Computed values

## GaAlO3 (Pnma)
r2SCAN results
V/N: 9 A^3/atom

## ordered RbKZnSi0.5Ge0.5 (Cm)
PBEsol results
V/N: 32 A^3/atom

## SrMgSb (I4/mmm)
MACE-MPA-0 (machine-learned potential) results
V/N: 30 A^3/atom

## Pt4NiCd (P4/mmm)
r2SCAN results
V/N: 15 A^3/atom

## AuCu3-type PuAl3
TM results
V/N: 18 A^3/atom

## LuGaH4F2 (I4/mmm)
SevenNet-0 (machine-learned potential) results
V/N: 15 A^3/atom

## BaSrNi2Sn2 (Cm), +1.5% biaxial strain in the (001) plane
r2SCAN results
V/N: 27 A^3/atom

## CoCu4Ag4 (I4/mmm)
r2SCAN results
remark: not the ground state
V/N: 14 A^3/atom

## Na2CdSiSe4 (I-42m)
PBE0 results
V/N: 28 A^3/atom

## HfZr3Mo2Si4 (Imma)
PBEsol results
V/N: 17 A^3/atom

## selenium (R-3m), under an applied pressure of 8 GPa
LDA results
V/N: 19 A^3/atom
experimental value: Se (P21/c) at ambient pressure: volume = 29.25 Å³/atom (150 K, diffraction)

## V5Si (Cmmm), under an applied pressure of 5 GPa
PBEsol results
V/N: 12 A^3/atom

## monoclinic zinc tungstate, under uniaxial strain of +2% in the [001] direction
HSE06 results
V/N: 11 A^3/atom
experimental value: unstrained ZnWO4 (P2/c): volume = 11.03 Å³/atom (diffraction)

## ordered NaTa0.5Nb0.5O3 (Imm2)
MACE-MPA-0 (machine-learned potential) results
V/N: 13 A^3/atom

## Cu4SnGeTe6 (Cm), -1% uniaxial strain along [010]
PET-OMat-S (machine-learned potential) results
V/N: 28 A^3/atom

## Sc3CuSnSe7 (P63)
MACE-MPA-0 (machine-learned potential) results
V/N: 23 A^3/atom

## MnBSi (P21/m)
r2SCAN results
V/N: 10 A^3/atom

## Ta3Mo5 (P4/mmm)
LDA+SOC results
V/N: 16 A^3/atom

## PbCuSbTe3 (P21/m)
PBEsol results
V/N: 29 A^3/atom

## Ba2Mn2Rh2As3P (C2), at 4.5 GPa
PBEsol results
V/N: 19 A^3/atom

## Ba2SrAu (Pmmn)
PET-OMat-S (machine-learned potential) results
V/N: 49 A^3/atom

## Mg2RuCu (P4/mmm), (110) biaxial strain, ε = +3%
PET-OMat-S (machine-learned potential) results
V/N: 16 A^3/atom

## TiMo (Fd-3m)
HSE06 results
V/N: 16 A^3/atom

## potassium metathiosilicate (C2/m)
HSE06 results
V/N: 28 A^3/atom